PET-OMat-S (machine-learned potential) gives kyanite (Al<sub>2</sub>SiO<sub>5</sub>) (P-1) (uniaxially strained by +1.5% along [010]) a volume per atom of 10 Å³/atom. Measurements on unstrained Al2SiO5 (P-1) find a volume of 9.13 Å³/atom (diffraction).
MACE-MPA-0 (machine-learned potential) gives Mn<sub>2</sub>S<sub>3</sub> (manganese(III) sulfide) (R-3c) a volume per atom of 16 Å³/atom.
r²SCAN predicts that W<sub>2</sub>V<sub>3</sub>C<sub>2</sub>N<sub>3</sub> (R3m) has a volume per atom of 9 Å³/atom.
SG4 predicts that Sc2Ir2Zn (Immm) has a volume per atom of 17 Å³/atom.
PBEsol gives Cu<sub>3</sub>Ti<sub>2</sub> (I4/mmm) ((001)-plane biaxial strain: +1%) a volume per atom of 13 Å³/atom. When unstrained Cu3Ti2 (I4/mmm) is measured, the volume is 13.77 Å³/atom (diffraction).
HSE06 gives Cd<sub>3</sub>BePb<sub>2</sub>Se<sub>6</sub> (P3m1) a volume per atom of 30 Å³/atom.
rSCAN predicts that Au (Fm-3m) (-1.5% biaxial strain in the (111) plane) has a volume per atom of 18 Å³/atom. Experiment gives unstrained Au (Fm-3m) a volume of 16.96 Å³/atom (diffraction).
r²SCAN predicts that CdHgSeTe (P3m1) (uniaxially strained by +2.4% along [1-100]) has a volume per atom of 33 Å³/atom.
r²SCAN+D3(BJ) predicts that S<sub>2</sub>As<sub>2</sub>O<sub>9</sub> (P2<sub>1</sub>/c) (under an applied pressure of 1 GPa) has a volume per atom of 13 Å³/atom. As measured, S2As2O9 (P21/c) at ambient pressure has a volume of 14.13 Å³/atom (diffraction).
GAM gives GaNiU (P-62m) (remark: doubtful) a volume per atom of 18 Å³/atom. Measurements on it find a volume of 17.32 Å³/atom (diffraction).
HSE06 predicts that GaAlIn3P2As3 (Pm, No. 6) (-0.8% uniaxial strain parallel to [001]) has a volume per atom of 25 Å³/atom.
HSE06 predicts that Zn<sub>3</sub>Cd<sub>2</sub>Se<sub>3</sub>Te<sub>2</sub> (R3m) (under an applied pressure of 1.5 GPa) has a volume per atom of 27 Å³/atom.